[MACE-MPA-0 (machine-learned potential)] TiRhZn (space group P-3m1): wavenumber of the lowest-lying optical phonon at the Brillouin zone centre (negative if imaginary) = 88.00 cm^-1
[HSE06 hybrid DFT] Fe3Ge (space group Pm-3m), +1.6% biaxial strain in the (001) plane, other dimensions held: D(E) averaged from about 0.2 eV below to about 0.2 eV above E_F = 0.353 states/eV per atom, spin polarisation near the Fermi level = -30.50 %, maximum site-projected spin moment = 3.039 Bohr magnetons, ΔE vs. the undeformed cell = 6.300 meV atom⁻¹, average in-plane stress (tensile positive) = 4.888 GPa [experiment: unstrained Fe3Ge (Pm-3m): ordered moment 2.2 μB (for Fe, magnetization and Mossbauer spectroscopy)]
[GGA-PBEsol] wurtzite silicon carbide: atomic volume = 10.3 Å^3/atom [experiment: volume 10.34 Å³/atom (diffraction)]
[r2SCAN meta-GGA] Mg3Zn3S2TeSe3 (space group Cm): ω_max(Γ) of the simulation cell = 363.3 cm^-1, excess enthalpy over a mechanical mixture of Cm Mg3Zn3S2Te4 and Cm Mg3Zn3S2Se4 = 1.058 meV atom⁻¹
[GGA-PBEsol] Co9Ni2Ir (space group P-62m): magnetic moment per atom = 1.36 μB/atom
[GGA-PBEsol] Ru2Cu (space group R32), on the lattice of Ru2Pt (remark: doubtful): resistivity ρ at 300 K = 141.5 uOhm cm
[DFT-LDA] Gd3AlC (space group Pm-3m), -3.6% biaxial strain in the (001) plane: computed E_gap = 0.00 eV
[r2SCAN meta-GGA] ScIr2Al3 (space group P6/mmm), on the lattice of YIr2Al3: D(E) averaged from about 0.2 eV below to about 0.2 eV above E_F = 0.539 states/eV per atom, Drude plasma energy ħω_p averaged over directions = 5.019 eV, ω_p (basal plane) = 3.767 eV, Drude ħω_p (c-axis component) = 6.870 eV, ρ × λ (directional average) = 12.15 10⁻¹⁶ Ω m², basal-plane ρλ = 15.30 10⁻¹⁶ Ω m²
[LAK] TaAu (space group P4/nmm): atomic volume = 18.3 Å^3/atom
[GGA-PBEsol] K3BiSe4 (space group C2/m), on the lattice of Ag3BiSe4: computed E_gap = 0.00 eV
[PET-MAD-S 1.6 (machine-learned potential)] SrLaPd2P2 (space group P-3m1): arithmetic mean of the Voigt and Reuss shear moduli = 36.35 GPa, modulus of elasticity (Hill average) = 93.85 GPa, elastic constant C11 = 138.7 GPa, elastic constant C12 = 63.40 GPa, elastic constant C13 = 44.21 GPa, elastic constant C33 = 104.6 GPa
[GGA-PBEsol] Ba3InO4F (space group I4/mcm): m_e* = 0.44 m_e